tetragonal BaMg2AuSi (I4mm), (100) surface plane, 4.5 Å film / optB88-vdW / work function φ: 2.8 eV
monoclinic Mg12S10TeSe (C2) / HSE06 / mean atomic volume: 24 Å^3/atom
CrRu5 (Cm), (010) surface, 6.7 Å film / r2SCAN (remark: doubtful) / max. atomic spin moment m_s: 3.426 μB
monoclinic aluminum(III) oxide (P21/c), (001) surface plane, 7.5 Å film / HSE12s / calculated direct gap E_g,dir: 4.904 eV; vs expt.: bulk Al2O3 (R-3c): band gap 9.0 eV
hexagonal Mg2Tl (P-62m), (10-10) surface plane, 14.1 Å film / HSE06 (remark: doubtful) / electronic density of states near the Fermi level (within about 0.2 eV): 0.267 states/eV per atom
triclinic Sc5Ir3 (P-1), neutral interstitial H atom, 32-atom cell, Sc-rich / PET-OMAD-S (machine-learned potential) / formation energy: -0.6 eV
orthorhombic Y2ScN3 (Immm), (010) surface plane, 7.1 Å film / r2SCAN / ionization potential (IP): 3.3 eV
orthorhombic BaGaAlSeS3 (Aem2) / PET-OMAD-S+D3(BJ) (machine-learned potential) / Hill shear modulus: 18.68 GPa / aggregate Young's modulus Y (VRH): 47.89 GPa / highest Gamma-point phonon wavenumber of the calculated cell: 459.1 cm-1 / ΔH_mix relative to BaGaAlS4 (P4/nbm) and BaGaAlSe4 (P4/nbm): 4.249 meV/atom / polycrystalline Poisson's ratio ν (Hill average): 0.282 / polycrystalline longitudinal sound velocity: 3.942 km s⁻¹
tetragonal Ra2TeF2 (I4/mmm), (100) surface plane, 8.9 Å film / r2SCAN / E_surf: 0.7 J/m²
24R-carborundum, Se-on-C substitution (site 7 of 8), 3.12% Se / AM05 / calculated HOMO-LUMO gap: 0.064 eV
hexagonal Ti2N2S (P63/mmc), Sb-on-S substitution, 1 in 6 / LDA / electronic density of states near the Fermi level (within about 0.4 eV): 0.186 states/eV per atom
tetragonal La5RuSe4 (I4/m), (110) surface plane, 13.4 Å film / PBEsol / electronic density of states near the Fermi level (within about 0.2 eV): 0.659 states/eV per atom